Simulation summary

1. VRuGa in I4mm, #107: MACE-MPA-0 (machine-learned potential) V/N 13.7 A^3/atom
2. CsPbSb in P6_3mc, #186: DFT (PBEsol) calculated minimum direct energy gap 0.664 eV
3. Ti2Ge3C5 in P3m1, #156: DFT (PBEsol) hole conductivity effective mass (directional harmonic mean) 0.507 m₀, G_H 88.83 GPa, polycrystalline Young's modulus (Hill) 228.2 GPa, C11 324.5 GPa, C12 103.0 GPa
4. MgGa2Te4 in R-3m, #166: rVV10 ΔE_f -0.43 eV/atom
5. Hg2TeSe in P-4m2, #115: PET-OMat-S (machine-learned potential) enthalpy of mixing ΔH_mix from the F-43m end members HgTe and HgSe 7.059 meV atom⁻¹
6. cubic Cu3N, +0.75% biaxial strain in the (001) plane: PBEsol+D3(BJ) V/N 13.2 A^3/atom; vs observed: unstrained Cu3N (Pm-3m): volume 13.87 Å³/atom (diffraction)
7. CaCuF6 in R-3, -1.6% biaxial strain in the (0001) plane: r²SCAN+D3(BJ)-ATM net magnetization 0.12 Bohr magnetons per atom
8. K3RbF8 in Immm, #71: r²SCAN+D3(BJ)-ATM (remark: doubtful: the cell and its end members may not have kept one structure) enthalpy of mixing ΔH_mix from the I4/mmm end members RbF2 and KF2 4.122 meV atom⁻¹
9. Cd5S4Te in I-4m2, #119: Stillinger-Weber (force field) (remark: without LO-TO splitting) top zone-centre optical mode 379 cm^-1
10. Ti4MoWAl6 in C2/m, #12, -0.8% uniaxial strain along [010]: DFT (PBEsol) lowest ω_opt(Γ) (< 0 if imaginary) 119.4 cm^-1
11. AgIn3As2Se2 in P-4m2, #115: DFT (PBEsol) ΔE_f -0.28 eV/atom
12. SrCa3Rh in Pm-3m, #221: PET-OMAD-S (machine-learned potential) longitudinal sound speed in the polycrystalline material 4.125 km s⁻¹, shear sound speed (polycrystalline) 2.465 km s⁻¹, θ_D^el 249.4 K
13. Pb3Ge5 in Amm2, +0.75% biaxial strain in the (010) plane: DFT (PBEsol) V/N 29.5 A^3/atom
14. CsScTe2 in P6_3/mmc, #194: MACE-MPA-0 (machine-learned potential) C44 16.10 GPa, isotropic Poisson ratio (VRH) 0.263, longitudinal sound speed in the polycrystalline material 3.150 km s⁻¹, shear sound speed (polycrystalline) 1.785 km s⁻¹, θ_D^el 178.1 K
15. Ti4Pt4Sn3Si in Pmm2, #25: PET-OMat-S (machine-learned potential) (remark: without LO-TO splitting) top zone-centre optical mode 316 cm^-1
16. BeZnGe2Sb3P in P1, on the lattice of BeZnSi2Sb3P: HSE06 hybrid DFT calculated band-gap energy 0.66 eV